Simulation summary

[DFT (r2SCAN)] MgOs3B4 (Cmcm), interstitial H: H binding energy (one added atom) = -0.38 eV, change in cell volume induced by one extra hydrogen atom = 2.2 Å^3, net spin moment change of the simulation cell after inserting one hydrogen atom = 0.00 μB
[PET-MAD corrected by r2SCAN, by classical dynamics] Li₆Al₂TiO₈ (P1̄, #2), element: Li, temperature: 600, vacancies: 2: log10 of the Li tracer diffusion coefficient (or its upper bound) at 600 K with 2% Li vacancies, from MD with a DFT-corrected potential = -6.08 cm²/s, log₁₀ of the 600 K Li ionic conductivity σ (Li vacancy fraction 2%, may be an upper limit) = -0.64 log₁₀ of S/cm, activation energy for Li diffusion with 2% Li vacancies from MD with a DFT-corrected potential = 0.33 eV
[hybrid DFT (HSE06)] Ba₂BiInO₆ (R3̄, #148): formation enthalpy = -1.92 eV per atom
[r2SCAN+rVV10] GdBrCl₂ (Cm, #8): formation enthalpy = -2.44 eV per atom
[r2SCAN+rVV10] Ba₄Al₃Si₃H₄ (R3m, #160): formation enthalpy = -0.55 eV per atom
[VASP (PBEsol with hybrid band edges)] CuGaSe2, doped with 10^18.5 cm⁻³ Mg, grown at 950 °C with anion share 1 and copper share 0.7 (remark: a lower limit): log10 of the solubility limit in cm⁻³ = 21.50
[r2SCAN+rVV10] Tl₂CuInCl₆ (R3, #146): total magnetic moment per atom = 0.00 μ_B/atom
[optB86b-vdW] NbTeSe (P3m1, #156): formation enthalpy = -0.63 eV per atom
[DFT-PBE] Y₂Os (100) (I4/mcm, #140): WF = 2.50 eV
[r2SCAN+rVV10] Pd₇Au₂Bi (C2/m, #12): cell volume per atom = 16.0 Å³/atom
[DFT (r2SCAN)] alpha-Mg2P2O7 (P21/c): volumetric mass density = 3.09 g cm⁻³, formation energy ΔE_cp relative to the most competing phases = -24 meV/atom, cohesive energy (E_coh) = 5.51 eV per atom; vs measured: density 3.06 g/cm³ (monoclinic)
[DFT (r2SCAN)] NdCuSi (P6₃/mmc, #194): cell volume per atom = 20.3 Å³/atom; vs measured: volume 20.01 Å³/atom (diffraction)
[DFT-PBEsol] BaHfN₂ (P4/nmm, #129): formation enthalpy = -1.44 eV per atom
[r2SCAN+rVV10] LaRhH (111) (Cmcm, #63) (remark: perhaps lowered by a distortion): surface formation energy = 0.49 J m-2
[DFT (r2SCAN)] Ru3Ge5As2 (I-43m): formation enthalpy = -0.22 eV per atom
[our DFT code (PBEsol)] SiO2: α-quartz with 1 Al, 1 N and 1 H added, and 2 O and 1 Si removed, in charge state +2, structure 9a71b4: E_rel (start = 0) = -1.56 eV
[our DFT code (PBEsol)] HfO2: monoclinic HfO2 with 1 N and 1 O added, in charge state −1, structure 76c8a5: E_rel (start = 0) = 0.56 eV
[DFT (r2SCAN)] CaLuPt (I4/mmm): total magnetic moment per atom = 0.00 μ_B/atom
[DFT (r2SCAN)] K₃BaH₅ (P3̄m1, #164): cell volume per atom = 21.9 Å³/atom
[DFT (r2SCAN)] SrLaCuO₄ (I4mm, #107), neutral V(O), O-rich: formation energy = 1.59 eV
[DFT-PBEsol] BaRh₂B₂ (Fddd, #70): cell volume per atom = 15.6 Å³/atom; vs measured: BaRh2B2 (I4/mmm): volume 17.24 Å³/atom (diffraction)
[band alignment in G0W0 (on r2SCAN's bands)] Ga₂SeS (0001) (P3̄m1, #164): E_vac − E_VBM at the G0W0 level = 6.50 eV, electron affinity χ of the lowest-energy surface from G_0W_0 = 3.90 eV
[DFT (r2SCAN)] YOF (yttrium oxyfluoride) (Fddd, #70): total magnetic moment per atom = 0.00 μ_B/atom
[DFT-PBE] La₂Fe (110) (P4₂/mnm, #136), no spin: WF = 2.65 eV